First-principles data

Task: estimate the r²SCAN result for Cr2As (space group No. 129) (remark: doubtful).
Answer: lattice constant a 3.824 Å and lattice constant c 6.351 Å
As measured, it has a = 3.62, c = 6.353 Å (tetragonal).

Q: What does r²SCAN give for Lu substituting for Ba in BaZrSiO5 (space group C2/c) (1 in 4)?
A: The lattice constant a is 6.930 Å, the lattice constant b is 9.365 Å, the lattice constant c is 7.456 Å, the mean distance from the doped site to its 7 nearest neighbours is 2.394 Å and the change in volume per atom is -3.688 %.

Task: estimate the r2SCAN+D3(BJ) result for ordered MoVS3.5Se0.5 (space group No. 156).
Answer: lattice constant a 3.186 Å and lattice constant c 24.56 Å

Q: What does r²SCAN give for Ge_P in tavorite LiPVO4F (1 in 4)?
A: The lattice constant a is 5.186 Å, the lattice constant b is 5.322 Å, the lattice constant c is 7.310 Å, the mean distance from the doped site to its 4 nearest neighbours is 1.746 Å and the change in volume per atom is 0.959 %.

Q: What does r²SCAN give for Cu_Pd in PtPd3Al3Ge (space group No. 146) (1 in 12)?
A: The lattice constant a is 6.930 Å, the lattice constant c is 8.406 Å, the mean distance from the doped site to its 13 nearest neighbours is 2.778 Å and the change in volume per atom is -0.340 %.

Task: estimate the r²SCAN result for Cd_Ag in Ti2Pd3Ag (space group No. 99) (1 in 4).
Answer: lattice constant a 3.308 Å, lattice constant c 8.642 Å, mean distance from the doped site to its 10 nearest neighbours 2.838 Å and change in volume per atom 0.721 %

Task: estimate the r²SCAN result for Y4HfN5 (space group No. 87).
Answer: lattice constant a 7.597 Å and lattice constant c 4.811 Å

Q: What does r²SCAN give for FeCo3Al2 (space group No. 123)?
A: The lattice constant a is 2.837 Å and the lattice constant c is 8.508 Å.

Task: estimate the GGA-PBEsol result for Ti_Lu (8-fold site) in Lu5Sn3 (space group No. 193) (5% Ti).
Answer: lattice constant a 8.622 Å, lattice constant c 6.203 Å, mean distance from the doped site to its 8 nearest neighbours 2.998 Å and change in volume per atom -1.630 %

Q: What does r²SCAN give for Au_Ni in NiAs-type NiPo (1 in 16)?
A: The lattice constant a is 4.205 Å, the lattice constant c is 5.386 Å, the mean distance from the doped site to its 8 nearest neighbours is 2.864 Å and the change in volume per atom is 2.130 %.

Task: estimate the GGA-PBEsol result for FeCo6Ge (space group P-6m2).
Answer: lattice constant a 4.963 Å and lattice constant c 4.014 Å

Task: estimate the r²SCAN result for RuRh2Pt (space group No. 139).
Answer: lattice constant a 3.822 Å, lattice constant c 7.679 Å, density 14.86 g/cm³, mean distance to the nearest neighbour 2.703 Å and shortest distance between two atoms 2.703 Å

Task: estimate the GGA-PBEsol result for PuCo2Si2 (space group Fmmm).
Answer: lattice constant a 5.388 Å, lattice constant b 5.398 Å and lattice constant c 9.744 Å

Task: estimate the r²SCAN result for TiNi7 (space group No. 225).
Answer: lattice constant a 7.056 Å

Task: estimate the r²SCAN result for Au substituting for Pd (site 1 of 3) in Sr2Pd4ZnP3 (space group C222) (1 in 12).
Answer: lattice constant a 6.077 Å, lattice constant b 6.083 Å, lattice constant c 9.945 Å, mean distance from the doped site to its 4 nearest neighbours 2.583 Å and change in volume per atom 0.853 %

Q: What does r²SCAN give for Ni2AuZn (space group No. 139)?
A: The lattice constant a is 3.834 Å, the lattice constant c is 7.001 Å, the density is 12.25 g/cm³, the mean distance to the nearest neighbour is 2.596 Å and the mean distance from Au to its 12 nearest neighbours is 2.634 Å.

Q: What does r²SCAN give for γ-CuI (space group F-43m)?
A: The lattice constant a is 6.020 Å.
When it is measured, a = 6.043 Å (sphalerite, 298 K).

Task: estimate the r²SCAN result for As_Sn in CaPtSn (space group No. 157) (1 in 9).
Answer: lattice constant a 7.387 Å, lattice constant c 4.157 Å, mean distance from the doped site to its 4 nearest neighbours 2.777 Å and change in volume per atom -1.250 %

Q: What does r2SCAN+D3(BJ) give for HfTaSSe3 (space group No. 6)?
A: The lattice constant a is 6.162 Å, the lattice constant b is 3.568 Å, the lattice constant c is 6.204 Å, the density is 7.650 g/cm³, the mean distance to the nearest neighbour is 2.546 Å and the β of the conventional cell is 90.06 °.

Q: What does r2SCAN+rVV10 give for Sb substituting for S (site 1 of 2) in Pb4S2SeTe (space group Pm) (1 in 8)?
A: The lattice constant a is 4.369 Å, the lattice constant b is 4.390 Å, the lattice constant c is 12.30 Å, the mean distance from the doped site to its 6 nearest neighbours is 3.098 Å and the change in volume per atom is 0.291 %.

Task: estimate the r²SCAN result for Pb substituting for Sn (site 3 of 3) in SnSiGe2 (space group Pmm2) (25% Pb).
Answer: lattice constant a 4.132 Å, lattice constant b 8.288 Å, lattice constant c 11.76 Å, mean distance from the doped site to its 4 nearest neighbours 2.672 Å and change in volume per atom 1.267 %

Q: What does r²SCAN give for Al_Ge (site 2 of 7) in ordered Sn0.1875Ge0.4375Si0.375 (space group No. 8) (1 in 14)?
A: The lattice constant a is 26.92 Å, the lattice constant b is 4.032 Å, the lattice constant c is 7.062 Å, the mean distance from the doped site to its 4 nearest neighbours is 2.562 Å and the change in volume per atom is 0.075 %.

Q: What does r²SCAN give for LiN3 (space group No. 12)?
A: The lattice constant a is 5.541 Å, the lattice constant b is 3.295 Å and the lattice constant c is 4.849 Å.
In experiments on it, a = 5.627, b = 3.319, c = 4.979 Å (on the paper's own axes).

Q: What does GGA-PBEsol give for cooperite (PtS) (under +1.5% of biaxial strain in the (001) plane)?
A: The lattice constant a is 3.522 Å and the lattice constant c is 5.996 Å.
In experiments on unstrained PtS (cooperite, tetragonal, P42/mmc), a = 3.47, c = 6.11 Å.